According to revPBE+D3, YFe₃ intermetallic in R3̄m has a m_spin(Y) of 0.28 Bohr magnetons and a m_spin(Fe) of 2.17 Bohr magnetons. Experiment gives it an ordered moment of 1.77 μB (polycrystal, for Fe, 2 K, mean over Fe sites).
At the HSEsol level, C15 YFe2 in Fd-3m shows a m_spin(Y) of 0.69 Bohr magnetons and a m_spin(Fe) of 2.92 Bohr magnetons. In experiments on it, the ordered moment is 1.77 μB (cubic, for Fe, from net magnetization and neutron Y moment).